According to MACE-MPA-0 (machine-learned potential), orthorhombic Ba2HgBi2 (space group Ibam) has an enthalpy of formation of -0.73 eV atom⁻¹.
According to r²SCAN, tetragonal Zr2Ni(101) surface (space group I4/mcm) (4.0 Å film) has a density of states within about 0.2 eV of the Fermi energy of 1.051 states/eV per atom.
At the HSE06@PBE level, monoclinic In2AlP3(010) surface (space group Cc) (3.5 Å film) shows a calculated minimum vertical band gap of 2.918 eV.
At the r²SCAN level, aluminum substituting for magnesium (Al_Mg) in hexagonal MgYTl (space group P-62m) (16.7% Al) shows a density of states within about 0.4 eV of the Fermi energy of 0.346 states/eV per atom.
At the PBEsol level, monoclinic GeSi2N4(010) surface (space group P2_1/m) (7.5 Å film) shows a calculated bandgap energy of 0.94 eV.
At the vdW-DF-cx level, monoclinic NaY2ScS4(010) surface (space group C2/m) (5.8 Å film) shows a vacuum work function of 2.50 eV.
According to PET-OMat-S+D3(BJ) (machine-learned potential), Td-WSe2 has a volume of 20.4 Å^3/atom. When WSe2 (P63/mmc) is measured, the volume is 20.26 Å³/atom (diffraction).
According to PBEsol, SrCaCd4Sb4 (space group C2/m) has a lattice parameter along the a axis of 17.24 Å, a b-axis lattice constant of 4.674 Å, a lattice parameter c of 8.080 Å, a D_calc of 6.147 g/cm³, an average nearest-neighbor distance of 2.934 Å and a lattice parameter β (conventional cell) of 117.9 degrees.